Fe1 P2 Ta1 in Pnma, no. 62 / PBE / largest local magnetic moment (spin contribution) 0.030 μ_B
LuFe6GaGe5 in P-6m2 / PBE / largest local magnetic moment (spin contribution) 1.670 μ_B
Fe3 Li4 O8 W1 in R$\bar{3}$m, no. 166 / r2SCAN / largest local magnetic moment (spin contribution) 3.670 μ_B
Cd4 Eu1 Zn1 in P$\bar{6}$2m, no. 189 / PBE+U / largest local magnetic moment (spin contribution) 6.750 μ_B
Cr9 Cu3 O16 in C2, no. 5 / r2SCAN / largest local magnetic moment (spin contribution) 3.040 μ_B
F4 K1 Na1 Ni1 in I4mm, no. 107, -2% axial strain in the [110] direction / PBEsol / largest local magnetic moment (spin contribution) 1.706 μ_B / strain energy 1.185 meV atom⁻¹ / uniaxial stress (+ tensile, − compressive) -1.194 GPa
Mn3 Mo5 Zr4 in P6$_3$/mmc, no. 194 / PBE / largest local magnetic moment (spin contribution) 1.460 μ_B
In4 O9 V2 in Pbam, no. 55 / r2SCAN / largest local magnetic moment (spin contribution) 1.710 μ_B
manganese disulfide in Pnnm, no. 58, +1.5% axial strain in the [100] direction / PBE / largest local magnetic moment (spin contribution) 1.293 μ_B; vs measured: unstrained MnS2 (Pa-3): ordered moment 5 μB (for Mn, 4.2 K)
spinel manganese dioxide, -2.25% equibiaxial strain in (001), other strain components zero / PBEsol / largest local magnetic moment (spin contribution) 2.781 μ_B / strain energy 9.774 meV atom⁻¹ / average in-plane stress (tensile positive) -6.160 GPa; vs measured: unstrained MnO2 (rutile, P42/mnm): ordered moment 2.34 μB (for Mn, neutron scattering)
manganese orthotellurate in R$\bar{3}$, no. 148 / PBEsol (remark: not the ground state) / largest local magnetic moment (spin contribution) 4.434 μ_B
Ba2 Gd1 In1 Se5 in Cmc2$_1$, no. 36 / PBE+U / largest local magnetic moment (spin contribution) 6.870 μ_B
Cr1 O5 Se1 in P4/n, no. 85 / r2SCAN / largest local magnetic moment (spin contribution) 2.360 μ_B
Li1 Ni1 O4 Ti1 in C2/c, no. 15 / r2SCAN / largest local magnetic moment (spin contribution) 0.890 μ_B
C6 Fe3 Lu4 in R$\bar{3}$m, no. 166 / PBE / largest local magnetic moment (spin contribution) 2.960 μ_B
α-manganese sulfate / PBE / largest local magnetic moment (spin contribution) 4.544 μ_B; vs measured: ordered moment 4.8 μB (for Mn, 4.2 K, neutron powder diffraction)
FeReVO6 in P42nm / r2SCAN / largest local magnetic moment (spin contribution) 3.860 μ_B
layered perovskite potassium tetrafluoronickelate(II) / PBE / largest local magnetic moment (spin contribution) 1.566 μ_B; vs measured: ordered moment 2 μB (K2NiF4 type, for Ni)
LiLa4CrO8 in Cmmm / PBE+U / largest local magnetic moment (spin contribution) 2.830 μ_B
Co3 Li4 Nb1 O8 in R$\bar{3}$m, no. 166 / HSE06 / largest local magnetic moment (spin contribution) 2.831 μ_B
iron(III) bromide in R$\bar{3}$, no. 148, biaxial ε$_∥$ = +2.4%, (0001) plane / LDA+U / largest local magnetic moment (spin contribution) 3.939 μ_B; vs measured: unstrained FeBr3 (R-3): ordered moment 4.9 μB (single crystal, for Fe, 4.8 K, single-crystal neutron diffraction)
Hf1 Nb1 O8 Ti2 in P2, no. 3 / PBEsol / largest local magnetic moment (spin contribution) 0.234 μ_B
Al8 La1 V4 in I4/mmm, no. 139 / PBE / largest local magnetic moment (spin contribution) 0.000 μ_B
Ba2 O6 P1 V1 in P4/mmm, no. 123 / HSE06 / largest local magnetic moment (spin contribution) 1.496 μ_B